Calculated properties

PBEsol predicts that the neutral Li interstitial in yttrium uranium oxide (YUO4) [I41/amd] (calculated in a cell of 24 atoms) (remark: doubtful) has a density of states within about 0.4 eV of the Fermi level of 0.769 states/eV per atom and a spin polarisation near the Fermi level of 89.17 %.
PBEsol predicts that Hf substituting for Zr (14-fold site) in Zr5Si3 [Fmmm] (1 in 20) has a substitution energy of 0.14 eV.
HSE06 gives the As1 O6 Pb1 V1(11-20) surface [P312] (7.5 Å thick film) a surface energy of 0.29 J/m2.
r2SCAN+SOC gives NbRuRhPt intermetallic [Pmmm] a density of states within about 0.4 eV of the Fermi level of 0.563 states/eV per atom.
r2SCAN gives zirconium nitride (ZrN) [P-62m] a volume of 13.2 Å³/atom. In the lab, ZrN (Fm-3m) shows a volume of 11.99 Å³/atom (diffraction).
HSE06 gives K substituting for La (3-fold site) in La5Pt2Sn intermetallic [Fmmm] (1 in every 20 substituted) (remark: doubtful: it includes the strain energy of another functional's geometry) a substitution energy of 1.63 eV.
r2SCAN+D3(BJ) predicts that As substituting for S (site 3 of 4) in tungsten molybdenum vanadium sulfide (W2MoVS8) [Imm2] (1 in every 16 substituted) has a substitution energy of 2.30 eV.
LDA gives F substituting for O (1-fold site) in vanadium molybdenum oxide (VMoO5) [P4/n] (x_F = 10%) a net spin moment of the cell of 2.906 μB and a largest spin moment on one atom of 1.663 μB.
HSE12s predicts that the (001) surface of CeRuSn [C2/m] (19.2 Å film) has a density of states within about 0.2 eV of the Fermi level of 0.392 states/eV per atom.
MS0 gives the ordered Ga0.5Al0.5Sb(110) surface [I-42d] (13.0 Å thick film) an electron affinity of 4.00 eV.
r2SCAN predicts that the (001) surface of Ti2TaW2Mo4 [C2/m] (13.4 Å film) has a density of states within about 0.2 eV of the Fermi level of 0.857 states/eV per atom.
PBEsol gives Hf substituting for Nb in NbCu2 intermetallic [P6/mmm] (1 in every 12 substituted) a substitution energy of -0.49 eV.